DFT results

ScAl3N4 (Pm) by DFT-PBEsol => volume 11.3 Å³ per atom
NiGeF6 (R-3) by MACE-MPA-0 (machine-learned potential) => volume 12.0 Å³ per atom
AgAsO3 (C2/m) by PET-OMAD-S (machine-learned potential) => lowest optical phonon at the zone centre (negative if imaginary) 59.41 cm⁻¹
CdGa4P4Se (R3m) by TASK => hole mass (harmonic mean over directions) 0.280 m_e
TiCuZnGa (Pmmm), at the lattice parameters of TiAuZnGa by HSE12s => calculated band gap 0.00 eV
La2NiC2 (I4/mmm) by DFT-HSE06 => calculated band gap 0.00 eV
Mg3Hg2ZnS6 (P3m1) by PET-MAD-S 1.6 (machine-learned potential) => bulk modulus 59 GPa
Sr2Li2CoO2S2 (I4/mmm) by r2SCAN+SOC => density of states within about 0.2 eV of the Fermi level 0.310 states/eV per atom, largest spin moment on one atom 2.043 μB, largest orbital moment on one atom, in size 0.092 μB
Ba2MnTeO6 (Fm-3m), +1.5% (001) biaxial strain by DFT-HSE06 (remark: not the ground state) => calculated band gap 2.17 eV
Sc2AlGaW2O12 (P-3) by r2SCAN+D3(BJ)-ATM (remark: doubtful: it includes the strain energy of another functional's geometry) => formation energy -2.76 eV per atom
KNaCdTe2 (I-4m2) by DFT-PBEsol => lowest optical phonon at the zone centre (negative if imaginary) 50.56 cm⁻¹
MgCu2ZnGa2 (P-3m1) by DFT (LDA) => calculated band gap 0.00 eV
BeCu2Cl4 (I-42m), external pressure of 4 GPa by DFT-PBEsol => calculated smallest direct gap 2.395 eV
HfZr2 (P6/mmm) by DFT-PBEsol => volume 21.8 Å³ per atom
TaCu2 (Fmmm) by TM (remark: doubtful: the cell isn't fully relaxed) => density of states within about 0.4 eV of the Fermi level 0.741 states/eV per atom
LiNaSO4 (I-4) by DFT-PBEsol => electron effective mass 0.61 electron masses
β-MgAgSb (P4/nmm) by DFT-PBEsol => lowest optical phonon at the zone centre (negative if imaginary) 43.96 cm⁻¹
Y2TeH4 (R-3m) by DFT-PBEsol => density 5.530 g/cm³, mean distance to the nearest neighbour 2.326 Å, lattice constant a 3.796 Å, lattice constant c 22.34 Å, mean distance from the Y site to its 7 nearest neighbours 2.273 Å
Ge5SSe3Te (R3m), +0.5% biaxial strain in the (0001) plane by HSEsol => calculated band gap 0.53 eV
PbB2SiO6 (R-3), on the lattice of PbB2GeO6 by DFT-r2SCAN (remark: without LO-TO splitting) => highest zone-center phonon 1200 cm⁻¹
MgLu2CoO6 (R-3) by r2SCAN+rVV10 => formation energy -2.87 eV per atom
LaScO3 (P-6m2) by SOGGA => volume 18.2 Å³ per atom; vs observed: LaScO3 (Pnma): volume = 13.31 Å³/atom (diffraction)
AgBrCl (P21/m), [010] axis strained by +2%, remaining dimensions unchanged by HSE06+D3(BJ) (remark: without LO-TO splitting) => highest zone-center phonon 236 cm⁻¹
Au4SnSb (P4mm) by OFR2 => volume 20.2 Å³ per atom
CaYPd6Au4 (Immm) by optB86b-vdW (remark: doubtful: it includes the strain energy of another functional's geometry) => formation energy -0.48 eV per atom
Li2InAlS2Se2 (C2) by PET-OMat-S (machine-learned potential) => bulk modulus 37 GPa
TiCu2Al (Fm-3m), +2% biaxial strain in the (110) plane by DFT-HSE06 => lowest optical phonon at the zone centre (negative if imaginary) 128.8 cm⁻¹
W2AlC (P63/mmc) by PET-OMat-S (machine-learned potential) => lowest optical phonon at the zone centre (negative if imaginary) 48.25 cm⁻¹
Zn3CdS4 (P-43m) by r2SCAN+D4 => calculated band gap 2.34 eV; vs observed: Cd0.25Zn0.75S (alloy, P63mc): band gap = 3.2 eV (film, optical absorption)
Nb3V2Cr (Cmmm) by optB88-vdW => density of states within about 0.2 eV of the Fermi level 1.419 states/eV per atom
CaBe2N2 (I4/mcm) by DFT-HSE06 => calculated band gap 3.67 eV
Li2MgHgF6 (R3) by DFT-PBEsol => lowest optical phonon at the zone centre (negative if imaginary) 96.65 cm⁻¹, mean electronic relative permittivity 2.556, long-wavelength refractive index (mean over directions) 1.599, birefringence (extraordinary less ordinary index) -0.015